Computed values

cubic Mn3Ga (Fm-3m), at 6 GPa by DFT-LDA => density of states within about 0.2 eV of the Fermi level 1.205 states/eV per atom, mean Fermi velocity 1.682 10⁵ m/s, spin polarisation near the Fermi level 76.02 %, largest spin moment on one atom 1.798 μB [experiment: Mn3Ga (I4/mmm) at ambient pressure: ordered moment = 2 μB (powder, for Mn, neutron diffraction)]